{"compound": "Zn3Cd2In2S8", "space_group": "F222", "system": "-3.6% biaxial strain parallel to (001)", "method": "HSEsol", "remark": "without LO-TO splitting", "highest zone-center phonon frequency [cm-1]": 355}
{"compound": "TaAu", "space_group": "P4/mmm", "method": "r²SCAN", "remark": "without LO-TO splitting", "highest zone-center phonon frequency [cm-1]": 149}
{"compound": "Ca2CuO2I", "space_group": "R-3m", "method": "GGA-PBEsol", "remark": "without LO-TO splitting", "highest zone-center phonon frequency [cm-1]": 639}
{"compound": "LiO", "space_group": "P4_2/mnm", "method": "GGA-PBEsol", "remark": "without LO-TO splitting", "highest zone-center phonon frequency [cm-1]": 880, "lab value": "LiO (P63/mmc): highest zone-centre phonon = 790 cm⁻¹ (powder, Raman)"}
{"compound": "chalcopyrite CdGeAs2", "space_group": "I-42d", "method": "DFT-LDA", "remark": "without LO-TO splitting", "highest zone-center phonon frequency [cm-1]": 265, "lab value": "highest zone-centre phonon = 273.7 cm⁻¹ (room-temperature micro-Raman)"}
{"compound": "LaHgS2", "space_group": "Pmma", "method": "r²SCAN", "remark": "without LO-TO splitting", "highest zone-center phonon frequency [cm-1]": 222}
{"compound": "tetragonal BaWO4", "method": "GGA-PBEsol", "remark": "without LO-TO splitting", "highest zone-center phonon frequency [cm-1]": 919, "lab value": "highest zone-centre phonon = 926 cm⁻¹ (scheelite, single crystal, 300 K, Raman scattering)"}
{"compound": "RbCaH2F", "space_group": "P4/mmm", "system": "+1.6% axial strain along [100] at fixed cross-section", "method": "r²SCAN", "remark": "without LO-TO splitting", "highest zone-center phonon frequency [cm-1]": 1146}
{"compound": "ordered InP0.5As0.5", "space_group": "P3m1", "system": "-2.4% biaxial strain parallel to (0001)", "method": "GFN1-xTB (tight binding)", "remark": "without LO-TO splitting", "highest zone-center phonon frequency [cm-1]": 353}
{"compound": "ordered In0.5Ga0.5S", "space_group": "P2_1/m", "system": "+2.4% biaxial strain parallel to (010)", "method": "r²SCAN", "remark": "without LO-TO splitting", "highest zone-center phonon frequency [cm-1]": 421}
{"compound": "ordered Ge0.125Si0.875", "space_group": "Amm2", "method": "r²SCAN", "remark": "without LO-TO splitting", "highest zone-center phonon frequency [cm-1]": 509}
{"compound": "Hf3V2In", "space_group": "Cmmm", "method": "HSE", "remark": "without LO-TO splitting", "highest zone-center phonon frequency [cm-1]": 224}
{"compound": "Au3SbSe4", "space_group": "P-43m", "method": "PET-MAD-S 1.6 (machine-learned potential)", "remark": "without LO-TO splitting", "highest zone-center phonon frequency [cm-1]": 144}
{"compound": "ZrZnAg", "space_group": "P4/nmm", "method": "GGA-PBEsol", "remark": "without LO-TO splitting", "highest zone-center phonon frequency [cm-1]": 194}
{"compound": "Ra4S3O", "space_group": "C2/m", "method": "r²SCAN", "remark": "without LO-TO splitting", "highest zone-center phonon frequency [cm-1]": 270}
{"compound": "RuSn2", "space_group": "I4/mcm", "system": "+0.8% biaxial strain parallel to (100)", "method": "HSE", "remark": "without LO-TO splitting", "highest zone-center phonon frequency [cm-1]": 232}